Computed values

- VWC (Pmn21), -1.6% uniaxial strain along [100]: MACE-MPA-0 (machine-learned potential) volume 11.7 Å³/atom
- PtSn4 (Ccce), -1.5% uniaxial strain along [001]: DFT-r2SCAN volume 23.8 Å³/atom [measured: unstrained PtSn4 (Ccce): volume 23.39 Å³/atom (diffraction)]